{"compound": "Al₅Sb₃Te₃", "space_group": "Pmm2", "method": "hybrid DFT (HSE06)", "calculated bandgap [eV]": 1.49}
{"compound": "Al₄In₃Sb₇", "space_group": "R3m", "method": "HISS+SOC", "calculated bandgap [eV]": 1.36}
{"compound": "ZnTe", "system": "-1.6% [111] uniaxial strain", "method": "PET-MAD-S 1.6 (machine-learned potential)", "mean atomic volume [Å^3/atom]": 28.3, "measured": "unstrained ZnTe (F-43m): volume = 28.22 Å³/atom (diffraction)"}
{"compound": "PuCs₂Cl₆", "space_group": "P3̄m1", "system": "+2.4% biaxial strain parallel to (112̄0)", "method": "SCAN+rVV10", "remark": "doubtful", "calculated bandgap [eV]": 0.00}